Simulation summary

Crystal & Space group & System & Functional & Remark & Theoretical E$_{gap}$ [eV] & observed \\
\hline
O$_4$SiSn & C2, #5 & -2% uniaxial strain along [100] & HSE06@PBE & - & 4.7 & - \\
rutile germanium oxide & - & - & GW (G0W0@PBE) & - & 3.3 & band gap = 4.68 eV (rutile, 10 K, optical absorption) \\
LiNaNb$_2$O$_6$ & R3, #146 & at 12 GPa & MS2 & - & 3.6 & - \\
WSeTe & - & sheet, +3% uniaxial strain along a shortest lattice vector & DFT (r2SCAN) & - & 0.0 & - \\
MoS$_4$W & - & isolated sheet, -0.75% biaxial strain in its plane & GFN1-xTB (tight binding) & - & 1.9 & - \\
CdSe$_2$Zn & P$\bar{4}$m2, #115 & - & PBE0 & - & 2.3 & CdSe2Zn (alloy, F-43m): band gap = 2.1 eV (experimental value quoted from Adachi's 2009 compilation) \\
hafnium titanate & P2$_1$, #4 & - & DFT (r2SCAN) & - & 3.1 & HfTiO4 (orthorhombic, Pbcn): optical gap = 3.42 eV (film, as deposited, indirect allowed transition, XPS Hf:Ti 0.48:0.52, optical absorption) \\
F$_4$In$_2$Ni & I4/mmm, #139 & - & DFT (r2SCAN) & not the ground state; doubtful & 2.2 & - \\
H$_2$KNaS$_2$ & Pm, #6 & -1.5% biaxial strain in the (001) plane & HSE06@PBE & - & 3.9 & - \\
Al$_2$GaInSb$_4$ & Cm, #8 & - & HSE06@PBE & - & 1.1 & - \\
BCuS$_2$ & I$\bar{4}$2d, #122 & +1% biaxial strain in the (001) plane & DFT-PBE & - & 1.6 & BCuS2 (I-42d): optical gap = 3.61 eV (at an unstated temperature, by diffuse reflectance, on a powder) \\
Mo$_2$P$_5$Re$_2$Ta & Amm2, #38 & at 7.5 GPa & rSCAN & - & 0.0 & - \\